Calculated properties

According to HSE06 hybrid DFT, La3Au3Sb4 in I-43d has a computed band-gap energy of 0.9 eV. Experimentally, it has a band gap of 0.15 eV (polycrystal, optical reflectivity).

At the HSE06 hybrid DFT level, Mg2Nb2O7 in C2/c shows a net magnetic moment μ of 0.0 μB/atom.

At the r2SCAN meta-GGA level, SrCu₂Si₂ in #139 shows a bulk elastic modulus of 92 GPa.

According to r2SCAN meta-GGA, GaAl(BO₃)₂ in #148 has a ρ of 4.32 g/cc, an E_hull (compound itself excluded from the hull) of -1 meV per atom and an atomisation energy per atom of 6.24 eV atom⁻¹.

According to r2SCAN+rVV10, a (111̄)-oriented K₂TlP₇ surface in #9 has a surface energy σ of 0.2 J/m².

According to r2SCAN meta-GGA, CsBaTaWO₆ in #216 has a cell volume per atom of 14 Å^3/atom.

At the r2SCAN+rVV10 level, ThCu₅Sn in #62 shows a net magnetic moment μ of 0.0 μB/atom.

At the r2SCAN meta-GGA level, BaSbO₃ in #225 shows a rigidity modulus of 68 GPa and a Young's modulus of elasticity of 175 GPa.

At the r2SCAN+rVV10 level, PbSn₇O₁₆ in #65 shows a net magnetic moment μ of 0.0 μB/atom.

According to HSE06 hybrid DFT, K₄BC₇SCl in #156 has a cell volume per atom of 21 Å^3/atom.

According to HSE06 hybrid DFT, Ba₄CaTiNb₂O₁₂ in #186 has a computed Eg^dir of 4.13 eV.

At the r2SCAN meta-GGA level, KTlRe₂O₈ in #1 shows an electronic dielectric constant of 3.02, a minimum optical phonon frequency at q = 0 of 26 cm-1 and a maximum zone-center phonon frequency with LO-TO splitting of 1002 cm-1.